Computed values

Q: What does MACE-MPA-0 (machine-learned potential) give for AgAlHf2O6 (silver aluminum hafnium oxide) (space group P4/mmm)?
A: The mean atomic volume is 13.3 Å3/atom.

Q: What does HSE06 give for cesium bromide (space group Fm-3m) (with the lattice vectors of CsCl)?
A: The computed electronic band gap is 5.69 eV.
Measurements on unstrained CsBr (CsCl type, Pm-3m) find a band gap of 7.3 eV (mostly low-temperature values).

Q: What does PBEsol give for InGaScAlO6 (space group Cm) (+1.2% biaxial strain in the (001) plane)?
A: The lattice parameter a is 13.00 angstrom, the cell length b is 3.207 angstrom, the c is 5.886 angstrom, the calculated density is 4.877 g/cm3, the nearest-neighbor distance averaged over all atoms is 1.871 angstrom and the distance from oxygen to the closest atom in its first coordination shell is 1.780 angstrom.

Task: estimate the PBEsol result for VSiC2 (space group P63mc).
Answer: electronic density of states near the Fermi level (within about 0.2 eV) 0.493 states/eV per atom

Q: What does revPBE give for YGaN2 (yttrium gallium nitride) (space group P3m1)?
A: The computed electronic band gap is 0.81 eV.

Task: estimate the SevenNet-0 (machine-learned potential) result for Hf2ZrGeO8 (space group Pmm2).
Answer: mean atomic volume 11.2 Å3/atom

Task: estimate the PBE result for YNiP (space group P63/mmc).
Answer: net spin moment 0.00 μB per atom

Q: What does rev-vdW-DF2 give for VWC2 (vanadium tungsten carbide) (space group Pmm2)?
A: The electronic density of states near the Fermi level (within about 0.2 eV) is 0.750 states/eV per atom and the average Fermi velocity is 2.958 10⁵ m/s.

Task: estimate the PBE result for Si2CGe (space group R3m) (-1.5% strain applied along the [0001] axis).
Answer: average strain perpendicular to the loading direction 0.808 %

Q: What does PBEsol give for ordered Cd0.25Zn0.75S0.75Se0.25 (space group P3m1) (under biaxial strain of +4.5% in the (0001) plane)?
A: The lowest q = 0 optical phonon frequency ν_opt (minus sign if imaginary) is 41.66 cm^-1.

Task: estimate the PET-OMat-S (machine-learned potential) result for TmNiAs (thulium nickel arsenide) (space group F-43m).
Answer: bulk modulus B 109 GPa

Task: estimate the PBEsol result for HfTaV2Si4 (hafnium tantalum vanadium silicide) (space group Pmmm).
Answer: mean atomic volume 14.5 Å3/atom

Q: What does PW91 give for FeCoPtNi intermetallic (space group Pmmm)?
A: The net spin moment is 1.44 μB per atom.
In the lab, Fe0.25Co0.25Ni0.25Pt0.25 (alloy, Fm-3m) shows a saturation moment per atom of 1.464 μB (magnetization isotherm at 50 K).

Q: What does PET-OMAD-S (machine-learned potential) give for Cu2ZnTiS4 (copper zinc titanium sulfide) (space group I-42m)?
A: The C44 is 21.09 GPa.

Task: estimate the PBEsol result for aluminum nitride (+2% strain applied along the [11-20] axis).
Answer: average electron effective mass 0.29 m_0

Task: estimate the PBE result for FeNiB2 (iron nickel boride) (space group Pmn2_1) (-1.5% strain applied along the [100] axis).
Answer: lattice parameter a 3.026 angstrom, cell length b 5.259 angstrom, c 3.970 angstrom, calculated density 7.158 g/cm3, nearest-neighbor distance averaged over all atoms 1.962 angstrom and distance from nickel to the closest atom in its first coordination shell 2.145 angstrom

Q: What does PBEsol give for PdZnPb8 intermetallic (space group C222) (under biaxial strain of +2.4% in the (010) plane)?
A: The strain energy per atom is 5.107 meV/atom and the average in-plane stress (σ_xx + σ_yy)/2 (tensile > 0) is 1.152 GPa.

Q: What does r²SCAN give for Li2RhIn intermetallic (space group F-43m) (5 GPa)?
A: The lattice parameter a is 6.148 angstrom, the calculated density is 6.619 g/cm3, the nearest-neighbor distance averaged over all atoms is 2.662 angstrom and the mean Rh-site bond distance (CN = 8) is 2.662 angstrom.

Task: estimate the LDA result for PdCo intermetallic (space group R-3m).
Answer: mean atomic volume 12.4 Å3/atom

Q: What does HSE06 give for a 2D form of TiSnS4 (titanium tin sulfide) (remark: doubtful: the step to a band edge, which was taken from another method's bands, may not hold here)?
A: The EA is 6.07 eV.

Task: estimate the PBEsol result for double perovskite La2CrFeO6 (space group R-3).
Answer: lattice parameter a 5.519 angstrom, c 13.19 angstrom, calculated density 6.899 g/cm3, nearest-neighbor distance averaged over all atoms 2.032 angstrom, distance from chromium to the closest atom in its first coordination shell 1.932 angstrom and maximum first-shell Cr–neighbour separation r_max 1.932 angstrom

Q: What does PBE give for K3NaCr2O8 (space group P-3m1) (-3% uniaxial strain along [0001], other dimensions held)?
A: The nearest-neighbor distance averaged over all atoms is 1.922 angstrom, the distance from sodium to the closest atom in its first coordination shell is 2.376 angstrom and the maximum first-shell Na–neighbour separation r_max is 2.376 angstrom.

Q: What does AM05 give for BaCaRuO4 (barium calcium ruthenium oxide) (space group I4mm)?
A: The computed electronic band gap is 0.00 eV.

Q: What does r²SCAN give for MoZrN2 (space group P63/mmc)?
A: The electronic density of states near the Fermi level (within about 0.2 eV) is 0.236 states/eV per atom.

Task: estimate the PBEsol result for ordered Ga0.8In0.2N (space group R-3m) (under biaxial strain of +1% in the (0001) plane).
Answer: lattice parameter a 3.075 angstrom, c 37.29 angstrom, calculated density 7.565 g/cm3, nearest-neighbor distance averaged over all atoms 2.151 angstrom, distance from nitrogen to the closest atom in its first coordination shell 2.126 angstrom and maximum first-shell N–neighbour separation r_max 2.278 angstrom

Task: estimate the SevenNet-l3i5 (machine-learned potential) result for Gd2CF2 (space group P-3m1).
Answer: mean atomic volume 15.8 Å3/atom

Q: What does PBE give for RhNi2Zn2C2 (space group Pbam)?
A: The mean atomic volume is 11.9 Å3/atom.

Q: What does WC give for Nb2VN3 (niobium vanadium nitride) (space group P-6m2)?
A: The electronic density of states near the Fermi level (within about 0.4 eV) is 0.212 states/eV per atom.

Q: What does rigid-ion Morse (force field) give for Sr4ZrSn3O12 (strontium zirconium tin oxide) (space group Pmmm) (2 GPa)?
A: The mean atomic volume is 13.5 Å3/atom.

Task: estimate the PBE0@PBE result for a 2D form of zirconium diselenide (uniaxially strained by +2.4% along a shortest lattice vector).
Answer: ionization energy 6.29 eV

Task: estimate the PET-OMat-S (machine-learned potential) result for CdSiN2 (space group R3m) (remark: without LO-TO splitting).
Answer: highest Γ-point phonon frequency 1039 cm^-1

Task: estimate the PBEsol result for Sc2ZrAs2S2 (space group Pmmm) (+1.5% biaxial strain in the (010) plane).
Answer: computed electronic band gap 0.00 eV